At the SevenNet-l3i5 (machine-learned potential) level, Ca2CdSb2 (calcium cadmium antimonide) [Cmc21, no. 36] shows a volume of 30 Å³/atom. When Ca2CdSb2 (Pnma) is measured, the volume is 29.25 Å³/atom (120 K, diffraction).
According to rev-vdW-DF2, YOBr (yttrium oxide bromide) [R-3m, no. 166] has a volume of 21 Å³/atom.
According to DFT-r2SCAN, ordered CdGe0.5Si0.5N2 [I-42m, no. 121] ((001) in-plane biaxial strain of -1.5%) has a volume of 12 Å³/atom.
At the DFT-HSE06 level, C3Cr2NTi2 [R-3m, no. 166] shows a volume of 9 Å³/atom.
At the DFT-PBEsol level, Cd4Hg2S2SeTe3 [Cm, no. 8] shows a volume of 30 Å³/atom.
At the DFT-PBEsol level, LuPt5 [P6/mmm] shows a volume of 18 Å³/atom.
At the MACE-MPA-0 (machine-learned potential) level, NbIrSi (niobium iridium silicide) [P-62m, no. 189] shows a volume of 15 Å³/atom. Experiment gives NbIrSi (Pnma) a volume of 14.76 Å³/atom (diffraction).
At the DFT-r2SCAN level, ScPtNiGa [P63mc] shows a volume of 16 Å³/atom.
According to DFT-HSE06, Ba2BiO6P [Fm-3m, no. 225] has a volume of 13 Å³/atom.
According to DFT-PBEsol, TaIr2 [Fd-3m] has a volume of 16 Å³/atom.
According to DFT-r2SCAN, Ti5ZnSi2 [I4/mmm] has a volume of 15 Å³/atom.
At the DFT-PBEsol level, CuK2LiO4Pb [Cm, no. 8] shows a volume of 14 Å³/atom.
According to DFT-PBEsol, In2AlB2N5 [Cm] has a volume of 10 Å³/atom.
According to DFT-PBEsol, intermetallic Sc4PdPt2Ga [R-3m, no. 166] has a volume of 18 Å³/atom.
At the PET-OMat-S+D3(BJ) (machine-learned potential) level, Cu2BiScSe4 [Pmm2] shows a volume of 25 Å³/atom.
According to PBEsol+D3(BJ), PbHg2Te3 (lead mercury telluride) [P-3m1, no. 164] (at 1 GPa) has a volume of 27 Å³/atom.
At the PET-OMAD-S (machine-learned potential) level, intermetallic V2W2Mo3 [C2/m, no. 12] ((001) in-plane biaxial strain of -0.75%) shows a volume of 15 Å³/atom.
According to DFT-r2SCAN, Pb2Sn3O8 [C2/m] has a volume of 16 Å³/atom.
According to DFT-PBEsol, NPb2SbZn [P21/m, no. 11] has a volume of 24 Å³/atom.
According to DFT-r2SCAN, intermetallic Nb3Ir [Pm-3n, no. 223] (uniaxially strained by -1% along [111]) has a volume of 17 Å³/atom. In the lab, unstrained Nb3Ir (Pm-3n) shows a volume of 16.89 Å³/atom (diffraction).
According to SevenNet-0 (machine-learned potential), intermetallic Co6NiPd [Pm, no. 6] has a volume of 11 Å³/atom.
At the DFT-r2SCAN level, CPW3 [Cmcm, no. 63] shows a volume of 13 Å³/atom.
According to PET-OMAD-S (machine-learned potential), Cd2SnSe3S [Cm] (Cm order with 67% unlike pairs) has a volume of 28 Å³/atom.
According to HSE12s, Pd3Au2Ga2 [C2/m] (-3% uniaxial strain along [001]) (remark: doubtful: the cells may differ in a second way, such as a distortion that only some of them made, so their differences needn't come from the stated change) has a volume of 16 Å³/atom.